crystal & symmetry & system & theory & remark & result & experiment \\
\hline
BiZn$_{4}$CsAs$_{2}$ & P4/mmm, #123 & -1% uniaxial deformation along [001] & HSE06 & without LO-TO splitting & maximum zone-center phonon frequency (no LO-TO splitting) 216 cm-1 & - \\
MoN & P6$_{3}$/mmc, #194 & -0.5% uniaxial deformation along [0001] & PBEsol & - & computed band gap E$_{g}$ 0.0 eV & unstrained MoN (P63mc): band gap 0 eV (a metal, no gap) \\